Calculations on ZGP (P4̄m2, tetragonal) with r²SCAN+rVV10 yield a formation energy of -0.25 eV/atom. In the lab, ZnGeP2 (I-42d) shows a formation enthalpy of -96.7 kJ/mol.
Calculations on NaLi(BH₄)₂ (P3m1, trigonal) with DFT-HSE06 yield a computed least direct gap of 7.99 eV, a density of 0.95 g/cm³ and an energy above competing phases of 23 meV/atom.
With HSEsol, we obtain for RaMgI₄ (I4₁/a, tetragonal) a computed band gap of 4.31 eV.
With r²SCAN+U, we obtain for Li₂NiAlO₄ (C2/c, monoclinic) a largest atomic moment of 0.99 μB, a magnetisation of 0.00 T and a lead of parallel spins over the best other order of -5 meV per magnetic atom.
Calculations on barium zinc fluoride (Cmc2₁, orthorhombic) with DFT-r2SCAN yield a volume of 14.8 Å³/atom. Measurements on BaZnF4 (Cmc21) find a volume of 14.81 Å³/atom (100 K, diffraction).
Calculations on Hf14Sn (R-3) with DFT-r2SCAN yield a shear modulus of 46 GPa and a Young's modulus of 122 GPa.
With DFT-r2SCAN, we obtain for dipotassium pentafluoroaluminate (P4/mmm, tetragonal) a density of 2.59 g/cm³, an energy above competing phases of 10 meV/atom and a cohesive energy of 4.73 eV/atom. In experiments on K2AlF5 (K2AlF5-3, orthorhombic Pbcn), the density is 2.97 g/cm³ (single crystal, 293 K, X-ray density, single-crystal X-ray diffraction).
With r²SCAN+U, we obtain for ZnCoF₆ (R3̄, rhombohedral) (element: Li) a mean voltage of filling it with Li of 6.02 V and a capacity on filling it with Li of 109 mAh/g.
Calculations on Tl₂ZnBr₄ (P2₁/m, monoclinic) with r²SCAN+rVV10 yield a formation energy of -1.00 eV/atom.
Calculations on disodium metasilicate (Cmc2₁, orthorhombic) with DFT-PBE yield a net magnetic moment of 0.00 μB/atom.
Calculations on LiCu2S2 (R3m) with the learned potential PET-MAD, at its own relaxed structure and not DFT's yield a volume in a learned potential, at its own relaxed structure of 15.56 Å³ per atom, a formation energy in a learned potential, at its own relaxed structures of -0.608 eV per atom and an energy above rivals in a learned potential, at its own relaxed structures of 37 meV per atom.
With DFT-r2SCAN, we obtain for potassamide (P2₁/m, monoclinic) a density of 1.75 g/cm³, an energy above competing phases of -101 meV/atom and a cohesive energy of 3.00 eV/atom. In experiments on it, the density is 1.59 g/cm³.
Calculations on Ga₂HfSe₄ (P3m1, trigonal) with DFT-HSE06 yield a computed least direct gap of 2.10 eV.
Calculations on TiPt₄InSi (P4/mmm, tetragonal) with DFT-r2SCAN yield a bulk modulus of 201 GPa.
With r²SCAN+rVV10, we obtain for K3AgAu2Bi2 (C2/m) an energy above competing phases of 3 meV/atom.
Calculations on KBe2F5 (C2) with r²SCAN+rVV10 yield a net magnetic moment of 0.00 μB/atom.